[r²SCAN] CuSbS3 (C2/m, no. 12): effective mass of electrons = 0.18 m_0
[r2SCAN+D4] ZnAu (P213, no. 198), point defect H_i^{0}, 32-atom supercell: N(E) within ~0.4 eV of E_F = 0.195 states/eV per atom
[PBEsol] Au2Pd7 (C2/m, no. 12): polycrystalline transverse sound velocity = 1.935 km s⁻¹, Debye temperature Θ_D from the average sound velocity = 263.3 K
[HSE06] CuAu2Y3Mg3 (P-62m, no. 189), (10-10) slab, 19.6-Å-thick slab (remark: doubtful: it includes the strain energy of another functional's geometry): surface energy σ = 1.29 J/m2
[LDA] Ga2S2Te (I41md, no. 109), point defect Hf_Ga, 1-in-16 replacement (remark: doubtful: the moment doesn't fit the electron count, so bands are partly filled on this k-mesh): net spin magnetic moment per cell = 0.764 μB, maximum atom-resolved spin moment = 0.258 μB
[r2SCAN+SOC] SnMgP (P4/nmm, no. 129), (1 0 0) slab, 13.1-Å-thick slab: work function Φ = 4.19 eV
[HSE06] In2AsSb (I-42d), (110) surface, 11.2 Å film: calculated band gap = 1.18 eV [experimental value: InAs0.50Sb0.50 (alloy, zinc blende, F-43m): band gap = 0.11 eV (film, 5 K, magneto-infrared transmission)]
[PBEsol] YAuCuSi2 (I-4m2): C33 = 234.2 GPa, C44 = 83.86 GPa, isotropic Poisson ratio (VRH) = 0.278, speed of sound (longitudinal, polycrystalline) = 5.225 km s⁻¹, polycrystalline transverse sound velocity = 2.896 km s⁻¹, Debye temperature Θ_D from the average sound velocity = 376.7 K
[r²SCAN] AlCo6Ge (P4/mmm, no. 123), point defect Al_Ge^{0}, 32-atom supercell: N(E) within ~0.4 eV of E_F = 0.657 states/eV per atom, DOS spin polarization near E_F = -53.37 %, net spin magnetic moment per cell = 37.81 μB, maximum atom-resolved spin moment = 2.148 μB
[PBEsol+D3] BiSbTe3 (R3m, no. 160), ultrathin sheet, 2L: calculated band gap = 0.48 eV
[HSE06] MoP (P-6m2), Ru substituting for Mo, 1 in 27 (remark: doubtful): substitution energy = 0.76 eV
[PBEsol] SnAgNaBeSe4 (I-4, no. 82): mass per unit volume = 4.820 g/cc, mean NN distance = 2.401 Å, cell length a = 5.487 Å, lattice parameter c = 13.14 Å, mean interatomic distance between silver and its 4 nearest neighbouring atoms = 2.643 Å, mean interatomic distance between sodium and its 4 nearest neighbouring atoms = 2.752 Å